Formula, Space group, Functional, Volume per atom [Å³ per atom], experimental value
PdTe5, P-3m1, DFT-r2SCAN, 28.7, -
K2BiScO4, C2/m, DFT-r2SCAN, 15.5, -
CsSnSiH, P3m1, DFT-HSE06, 28.0, -
Na3Sm2(BO3)3, Ama2, DFT-r2SCAN, 11.6, -
Tl4V2O7 (thallium pyrovanadate), P63mc, r2SCAN+rVV10, 21.4, "Tl4V2O7 (P-3m1): volume = 18.17 Å³/atom (293 K, diffraction)"
Li3PS4 (lithium orthothiophosphate), Cm, DFT-r2SCAN, 19.9, -
YAuS2, P-421m, DFT-r2SCAN, 21.6, -
Na4LiMg2AlF12, R3, DFT-r2SCAN, 10.9, -
Li2PbO3, C2/m, DFT-r2SCAN, 10.8, -
LiHS (lithium hydrogen sulfide), Ama2, vdW-DF3-opt2, 15.3, volume = 15.90 Å³/atom (diffraction)
Mg2Rh4TlGe, P4/mmm, DFT-r2SCAN, 15.0, -
LaAgSb2, P4/nmm, DFT-r2SCAN, 26.9, -
LiInH4, I41/a, r2SCAN+rVV10, 10.9, -
Sr3SnTe4, Fmm2, r2SCAN+rVV10, 36.3, -
Ni2In-type strontium hydride, -, DFT-HSE06, 13.8, "SrH2 (Pnma): volume = 14.93 Å³/atom (293 K, diffraction)"
Na3AlP2, Ibam, HSE06+D3, 20.4, volume = 22.63 Å³/atom (diffraction)
Tl2PtSiSe4, I4/mcm, r2SCAN+rVV10, 25.7, -
Mg4PdPt3, P4/mmm, DFT-r2SCAN, 15.5, -
Na2CdF4, I-42d, DFT-r2SCAN, 11.9, -
antiperovskite La3SnC, -, DFT-r2SCAN, 28.6, -
Cs4PtAu3, C2/m, r2SCAN+rVV10, 37.5, -
RbEuS2, R-3m, DFT-r2SCAN, 29.1, "volume = 28.12 Å³/atom (293 K, diffraction)"
Li2CaTiO4, P3121, DFT-r2SCAN, 11.8, -
CuAlSi2P4, Pmn21, DFT-r2SCAN, 18.5, -